Task: estimate the GGA-PBEsol result for In5AlAs6 in P3m1 (-2.25% strain along the [1-100] axis, no transverse cell relaxation) (remark: without LO-TO splitting).
Answer: top optical phonon 351 cm⁻¹

Task: estimate the PET-OMat-S (machine-learned potential) result for Ge3SSeTe in Cm.
Answer: lowest optical phonon at the zone centre (negative if imaginary) 62.54 cm⁻¹, mean lattice thermal conductivity at 300 K 1.437 W/(m K) and mean lattice thermal conductivity at 300 K with a single isotope of each element 1.451 W/(m K)

Q: What does BLYP give for Cs2Li2SSe in P4mm (remark: doubtful)?
A: The hole mass (harmonic mean over directions) is 1.164 m_e.

Task: estimate the r²SCAN result for SrIrRhO6 in P312.
Answer: net moment 0.22 μB per atom

Task: estimate the GGA-PBEsol result for NaAlS2 in C2/c.
Answer: static permittivity 8.3

Task: estimate the GGA-PBEsol result for BaAlGaSe4 in Ama2.
Answer: bulk modulus 30 GPa

Task: estimate the GGA-PBEsol result for Pd3Ni3GeSi2 in P-6.
Answer: resistivity at 300 K 18.4 μΩ cm

Q: What does HISS give for Mg2Cd2Se2TeS in P1?
A: The calculated band gap is 2.83 eV.

Task: estimate the HISS result for Cu2InAuSn2 in P-4m2.
Answer: lowest optical phonon at the zone centre (negative if imaginary) 51.74 cm⁻¹

Q: What does GGA-PBEsol give for Y3CuZn2 in P4/mmm?
A: The volume is 21.2 Å³ per atom.

Q: What does GGA-PBEsol give for Cd2Zn2S3Se in Pm (remark: without LO-TO splitting)?
A: The top optical phonon is 312 cm⁻¹.

Q: What does r²SCAN give for IrCuZnSn in I-4m2?
A: The lowest optical phonon at the zone centre (negative if imaginary) is 90.59 cm⁻¹.

Task: estimate the MACE-MPA-0 (machine-learned potential) result for Ca2Cu2PAs in P-6m2 (+1.6% strain along the [1-100] axis, no transverse cell relaxation).
Answer: lowest optical phonon at the zone centre (negative if imaginary) 81.33 cm⁻¹

Task: estimate the r2SCAN+rVV10 result for VB in Pnma.
Answer: volume 9.0 Å³ per atom
Experimentally, VB (Cmcm) has a volume of 9.16 Å³/atom (295 K, diffraction).

Q: What does r²SCAN give for orthorhombic LaScO3 in Pnma (-1.2% uniaxial strain along [010])?
A: The static permittivity is 29.2.
As measured, unstrained LaScO3 (Pnma) has a static permittivity of 30 (298 K).

Q: What does r²SCAN give for K2LiGaF6 in Fm-3m (on the lattice of K2LiAlF6)?
A: The calculated band gap is 7.77 eV.